Computed values

Within PET-OMAD-S (machine-learned potential), La4O in Pm-3m is found to have a volume of 27 Å³/atom. cubic zinc silicate (Zn2SiO4) in Fd-3m was studied in DFT (PBEsol), where its volume equals 10 Å³/atom. Experimentally, Zn2SiO4 (R-3) has a volume of 12.42 Å³/atom (diffraction). orthorhombic Pd-Pt-Ag compound PdPt3Ag4 in C222 was studied in HISS, where its volume equals 16 Å³/atom. Within DFT (PBEsol), Fr2AsOCl4F in I4mm is found to have a volume of 28 Å³/atom.